Computed values

Crystal, Symmetry, Case, Theory, Remark, Workfunction [eV], experiment
SrMgLaIn, -, "thin film exposing the (110) face, thickness ~14 Å, Cd replacing the outermost In atoms", PBEsol, -, 3.01, -
WCr₈(110) surface, "I4/mmm, tetragonal", 6.1 Å thick, PBEsol, -, 4.95, -
CaY₂Cu₆(101̄0) surface, "P6/mmm, hexagonal", 18.8 Å thick, HSE06, -, 3.51, -
Mg₅Pd₄Ni(110) surface, "P4/mmm, tetragonal", 8.5 Å thick, r2SCAN, -, 4.00, -
Hf₂VC₃(110) surface, "I4/mmm, tetragonal", 9.0 Å thick, HSE12s, -, 3.69, -
Zr2CrZn, P4/mmm, "(110) surface, 4.6 Å film", r2SCAN, -, 4.22, -
CuP₄, -, "thin film exposing the (010) face, thickness ~7 Å, Sb replacing the outermost P atoms", HSE06, -, 4.42, -
Cu3Au-type TiPt₃(311) surface, -, 7.1 Å thick, r2SCAN, -, 4.94, "TiPt3 (Pm-3m): work function 5.02 eV (single crystal, (111) face, ultraviolet photoelectron spectroscopy)"
MnFe₄Ni(010) surface, "Amm2, orthorhombic", 5.7 Å thick, LDA, -, 3.94, -
ZrTiCoPd, -, "thin film exposing the (110) face, thickness ≈ 8 Å, indices referred to the ordered cell, Ir substituted for the outermost Co", optB88-vdW, -, 3.77, -
Hf₄RhIn(110) surface, "P4/mmm, tetragonal", 9.1 Å thick, r2SCAN, -, 4.14, -
Ti₅Rh₄Pt(110) surface, "P4/mmm, tetragonal", 8.2 Å thick, r2SCAN, -, 4.32, -
Y₂Cu₂O₅(100) surface, "C2/m, monoclinic", 22.9 Å thick, OFR2, -, 4.74, -
ZrRuSb(110) surface, "F4̄3m, cubic", 11.1 Å thick, HSE06, -, 3.86, -
PdIn₂(010) surface, "Fddd, orthorhombic", 12.3 Å thick, PBEsol, -, 4.12, -
BaIrIn₂(001) surface, "Cmcm, orthorhombic", 8.1 Å thick, r2SCAN, -, 3.52, -
BaAu₃Si(100) surface, "I4mm, tetragonal", 7.0 Å thick, HSEsol+SOC, -, 3.60, -
wolframite-type iron orthovanadate(001) surface, "P2/c, monoclinic", 9.5 Å thick, LDA, not the ground state, 6.48, -
iridium monoboride(010) surface, "Pnma, orthorhombic", 7.6 Å thick, LDA, -, 5.11, -
CaZn₂GaSi(100) surface, "I4̄m2, tetragonal", 8.0 Å thick, LDA, -, 4.15, -
Cu2Ni3Ge2, R-3m, "(10-11) surface, 10.1 Å film", HSE12s, -, 4.75, -
CaLaZn(100) surface, "I4mm, tetragonal", 5.4 Å thick, r2SCAN, -, 3.23, -
ScPd₆Ga₂(010) surface, "C2/m, monoclinic", 6.7 Å thick, r2SCAN+SOC, -, 4.45, -
HfZrMoZn(110) surface, "F4̄3m, cubic", 4.7 Å thick, PBEsol, -, 4.14, -